formula; symmetry; case; theory; remark; result; experiment
Zr3Ru2Pt; P4/mmm; +3% biaxial strain in the (001) plane, other dimensions held; PBEsol; -; "density of states within about 0.2 eV of the Fermi level 0.755 states/eV per atom; energy relative to the unstrained cell 38.20 meV/atom; mean in-plane stress, positive in tension 10.88 GPa"; -
Ti2ZrCo3; P4/mmm; on the lattice of Hf2ZrCo3; N12; -; "density of states within about 0.2 eV of the Fermi level 1.199 states/eV per atom; spin polarisation near the Fermi level -5.79 %; largest spin moment on one atom 0.804 μB; magnetocrystalline anisotropy (positive for an easy axis) -0.009 meV/atom; magnetocrystalline anisotropy per volume (positive for an easy axis) -0.100 MJ/m³; orbital moment of the most magnetic element 0.041 μB"; -
Mg4Nb2O9; P63/m; -; LAK; -; theoretical smallest direct gap 4.693 eV; -
CrFe2Ni5; I4/mmm; -; PBEsol; "doubtful; without LO-TO splitting"; highest zone-center phonon 305 cm-1; -
Nb2Au; C2/m; -; r²SCAN+rVV10; -; density of states within about 0.2 eV of the Fermi level 0.857 states/eV per atom; -
CoCu3Ni4; P4/mmm; -; PBEsol; -; theoretical band gap 0.00 eV; -
Ru2Te3; R-3; -; SevenNet-0 (machine-learned potential); -; lowest optical phonon at the zone centre (negative if imaginary) 49.32 cm⁻¹; -
Ti2Ir; Fd-3m; -; SevenNet-l3i5 (machine-learned potential); -; "longitudinal speed of sound in a polycrystal 4.791 km/s; transverse speed of sound in a polycrystal 1.741 km/s; elastic Debye temperature 231.3 K"; -
LaAu3O4; Pm-3n; -; vdW-DF; -; lowest optical phonon at the zone centre (negative if imaginary) -112.4 cm⁻¹; -
BaCaTaNbO6; F-43m; on the lattice of BaSrTaNbO6; rSCAN; -; density of states within about 0.2 eV of the Fermi level 0.270 states/eV per atom; -
Ti4Co3IrBi4; P-43m; -; PET-OMat-S (machine-learned potential); without LO-TO splitting; highest zone-center phonon 269 cm-1; -
Ir2ZnAl; P4/mmm; -; PBEsol; -; theoretical band gap 0.00 eV; -
Sc2Al3BN6; R3; +2% biaxial strain in the (0001) plane; SOGGA; -; "hole mass (harmonic mean over directions) 1.115 m_e; energy relative to the unstrained cell 6.746 meV/atom; mean in-plane stress, positive in tension 5.044 GPa"; -
RbAuF6; R-3; -; PBEsol+D3(BJ); -; volume 15.2 Å³/atom; -
Ta2Re2STe7; P3m1; -; PBEsol; doubtful: it includes the strain energy of another functional's geometry; formation energy -0.08 eV/atom; -
Sn2ZrSeTe5; P3m1; -; rev-vdW-DF2; -; volume 30.4 Å³/atom; -
MgTaAg6; P4/mmm; -; EAM (force field); -; lowest optical phonon at the zone centre (negative if imaginary) 74.94 cm⁻¹; -
CsNa2SbSe4; I-42m; -; LDA+SOC; -; theoretical band gap 1.53 eV; -
Pd5NiGe4; Pm; +0.75% uniaxial strain along [100]; r²SCAN; -; "lattice constant a 6.608 Å; lattice constant b 3.214 Å; lattice constant c 7.333 Å; density 9.399 g/cm³; mean distance to the nearest neighbour 2.447 Å; shortest distance from Pd to its first shell of neighbours 2.457 Å"; -
SrBi2O6; P-31m; +3% uniaxial strain along [11-20]; evGW0@PBEsol; -; "onset of strong absorption (10 per μm) 3.514 eV; reflectance at 589 nm 12.39 %; refractive index at 589 nm 2.086; extinction coefficient at 589 nm 0.000; refractive index at 193 nm 2.023; extinction coefficient at 193 nm 0.595"; -
Mn3Sn2; Pnma; -1.5% biaxial strain in the (001) plane; HSE06; doubtful; volume 20.3 Å³/atom; -
ReMn2Ga; Fm-3m; -; MACE-MPA-0 (machine-learned potential); -; bulk modulus 214 GPa; -
Ba2SiSe2S2; P21/m; -; PBEsol; -; electron effective mass 0.50 m_e; -
FeAgO4; I-4; +1.6% biaxial strain in the (100) plane; PBEsol+DMFT; -; "largest lasting moment of a d shell in the paramagnet 0.867 μB; largest instantaneous moment of a d shell 1.887 μB"; -
inverse perovskite Ba3GeO; Pnma; +2.4% shear strain between [001] and [100]; GW (G0W0@r²SCAN); -; theoretical band gap 0.63 eV; unstrained Ba3GeO (orthorhombic inverse perovskite, Pnma): band gap 0.58 eV (ceramic, 300 K, diffuse reflectance)
LiF2H; R-3m; +4.5% biaxial strain in the (11-20) plane; PBEsol; -; "lattice constant c 13.75 Å; density 2.117 g/cm³; mean distance to the nearest neighbour 1.380 Å; shortest distance from F to its first shell of neighbours 1.158 Å; longest distance from F to its first shell of neighbours 1.158 Å; strain normal to the (11-20) plane -2.526 %"; "unstrained LiF2H (CsCl2I type, R-3m): a = 3.003, c = 13.186 Å; unstrained LiF2H (R-3m): density 2.22 g/cm³"
Ti4RuFe3; I4/mmm; I4/mmm order with 50% unlike pairs; r²SCAN; -; formation energy -0.38 eV/atom; -
SrSc2TiO6; P4/mmm; -; HSEsol; -; theoretical smallest direct gap 1.134 eV; -
Bi2SO5; P1; at 7.5 GPa; mBJ; -; electron effective mass 0.75 m_e; -
C10H12N2; P-1; -; MS-PBEl; doubtful: it includes the strain energy of another functional's geometry; formation energy -0.09 eV/atom; -
Hf3NiO; Cmcm; -; PBEsol; -; density of states within about 0.2 eV of the Fermi level 0.652 states/eV per atom; -
La2YIn3S6; C2/m; +0.75% biaxial strain in the (010) plane; r²SCAN; -; "hole mass (harmonic mean over directions) 0.371 m_e; energy relative to the unstrained cell 0.743 meV/atom; mean in-plane stress, positive in tension 0.613 GPa"; -